DFT results

* LaY2RhPd2Sn3 (Amm2): MACE-MPA-0 (machine-learned potential) Voigt–Reuss–Hill shear modulus 35.13 GPa, E_VRH 92.98 GPa, Poisson's ratio from the Hill-averaged bulk and shear moduli 0.323, vL (polycrystal) 4.103 km/s, polycrystalline shear wave velocity 2.096 km/s, Debye temperature derived from elastic moduli 246.5 K
* Sc2LiCu2 (I4/mmm, No. 139), using the Sc2PtCu2 cell parameters: MACE-MPA-0 (machine-learned potential) bulk elastic modulus 73 GPa
* Hg5ZnS2Te4 (P3m1, No. 156): GGA-PBEsol (remark: doubtful: it includes the strain energy of another functional's geometry) formation energy from the elements -0.2 eV per atom
* LaLuGeN2O2 (P3m1, No. 156): HSE theoretical band gap Eg 2.6 eV
* ScPtAuCu (Pmmm, No. 47), biaxial ε∥ = +2.25%, (001) plane: HSE12s theoretical band gap Eg 0.0 eV
* C12H20CoN2O12 (C2/m), at 0.5 GPa: r²SCAN+rVV10 (remark: doubtful: it relaxed to a cell whose proportions differ from the given one's by over 8%) net magnetization 0.1 μB per atom
* Nb2FeCoNi2GaAl (Pmm2, No. 25): SevenNet-0 (machine-learned potential) (remark: without LO-TO splitting) highest phonon wavenumber at q = 0 (without LO–TO splitting) 313 1/cm
* YSc4InN6 (P3m1, No. 156): rMS-RPBEl harmonic average of the effective mass of holes over crystal directions 0.401 m0
* p-chloranil (C6Cl4O2), biaxial ε∥ = +4.5%, (001) plane: r²SCAN+D3(BJ) theoretical band gap Eg 1.7 eV
* Re8Ge (I4/mmm, No. 139): GGA-PBEsol theoretical band gap Eg 0.0 eV
* Mg2Hg3S5 (I-4m2, No. 119): PET-OMAD-S (machine-learned potential) (remark: without LO-TO splitting) highest phonon wavenumber at q = 0 (without LO–TO splitting) 361 1/cm
* CaPtSn (P213): PET-OMat-S (machine-learned potential) bulk elastic modulus 45 GPa
* FeAlGe (Pnma, No. 62): r²SCAN N(E) within ~0.4 eV of EF 0.189 states/eV per atom, electron spin polarization in an energy window around EF 67.66 %, Voigt–Reuss–Hill shear modulus 88.23 GPa, E_VRH 221.0 GPa, largest single-site spin moment (m_max) 1.313 μ_B, structural energy difference relative to the P4/nmm form 48.10 meV atom⁻¹
* Mn3Ge (Pm-3m, No. 221), under uniaxial strain of -1.5% in the [001] direction: PET-OMat-S (machine-learned potential) average volume per atom 12 Å³/atom
* Ba2Sn3Ge (Imm2, No. 44): LDA N(E) within ~0.2 eV of EF 0.481 states/eV per atom
* LuFeSi (I4/mmm, No. 139): GGA-PBEsol lowest zone-center optical phonon frequency (negative if imaginary) 101.8 1/cm
* GaNbF8 (Cmmm, No. 65): DD-RSH-CAM theoretical smallest valence-to-conduction band gap at the same k-point 9.041 eV, median photon energy hν for optical transitions 16.92 eV
* Mn2FeAl3 (P4/mmm), -1% biaxial strain in the (001) plane: r²SCAN N(E) within ~0.4 eV of EF 0.622 states/eV per atom, electron spin polarization in an energy window around EF -10.89 %, largest single-site spin moment (m_max) 2.369 μ_B
* rock-salt SnTe (Fm-3m), -0.8% uniaxial strain along [001]: AM05 elastic strain energy 0.821 meV atom⁻¹, uniaxial stress σ (positive in tension) -1.084 GPa
* Au3Cu3P2S8 (P1): MS0 (remark: doubtful: it includes the strain energy of another functional's geometry) formation energy from the elements -0.1 eV per atom
* Sr2In (P-62m, No. 189): WC (remark: doubtful) N(E) within ~0.2 eV of EF 0.932 states/eV per atom
* La (Im-3m): GGA-PBEsol (remark: doubtful: the cell is unstable against strain in DFT) elastic constant C11 -16.16 GPa, elastic constant C12 51.09 GPa, elastic constant C44 5.48 GPa; vs experiment: C44 = 10 GPa (bcc, bcc phase, stabilised by temperature)
* MgZnMo2P4 (P-3m1): PBEsol+DMFT largest long-lived d-shell local moment in the paramagnetic state 0.099 μ_B, max. d-shell μ_inst 1.753 μ_B, quasiparticle mass renormalisation 1.108
* C46H54Si2 (P-1), at 2 GPa: HSE06+D3(BJ) theoretical band gap Eg 1.6 eV
* I2Br (C2, No. 5), under uniaxial strain of +1% in the [100] direction: GLLB-SC (remark: doubtful) harmonic average of the effective mass of holes over crystal directions 1.029 m0
* Tl4F3Br (Pmmm): r²SCAN formation energy from the elements -1.6 eV per atom
* GaBN2 (P-4m2, No. 115), under uniaxial strain of +2% in the [110] direction: SCAN (remark: doubtful: the result may have an error that comes from the set-up or the analysis) harmonic average of the effective mass of holes over crystal directions 0.539 m0
* Al5P2AsSb2 (Imm2, No. 44), pressure: 1.5 GPa: r²SCAN average volume per atom 24 Å³/atom
* PbCd2ZnSe4 (P1, No. 1), ordering with Cm symmetry, 46% of pairs unlike: OFR2 theoretical band gap Eg 0.4 eV
* hcp Fe (P63/mmc, No. 194), under uniaxial strain of +1% in the [1-100] direction: TM average volume per atom 10 Å³/atom; vs experiment: unstrained Fe (Im-3m): volume = 11.64 Å³/atom (10 K, diffraction)
* HfTiV2Ge2 (Cmmm, No. 65): GGA-PBEsol average volume per atom 15 Å³/atom
* SiSe2 (I-42d, No. 122), pressure: 6 GPa: GGA-PBEsol harmonic average of the effective mass of holes over crystal directions 0.337 m0